First-principles data

compound, space group, system, theory, calculated lowest direct band-gap energy E_dir [eV], expt.
scheelite-type CaMoO4, I41/a, -1.5% biaxial strain in the (001) plane, DFT-PBEsol, 3.376, "unstrained CaMoO4 (tetragonal scheelite, I41/a): band gap 4.5 eV (single crystal, optical absorption)"
tetragonal perovskite BaTiO3, -, +2% axial strain along [100] at fixed cross-section, DFT-r2SCAN, 2.654, "unstrained BaTiO3 (P4mm): smallest direct gap 3.05 eV (298 K, optical absorption)"